Calculated properties

| Compound | Symmetry | measured | Theory | Mean atomic volume [A^3/atom] |
|---|---|---|---|---|
| MgAl2S4 (magnesium thioaluminate) | P-3m1, No. 164 | MgAl2S4 (Pnma): volume = 19.10 Å³/atom (diffraction) | HSE06+D3 | 19.7 |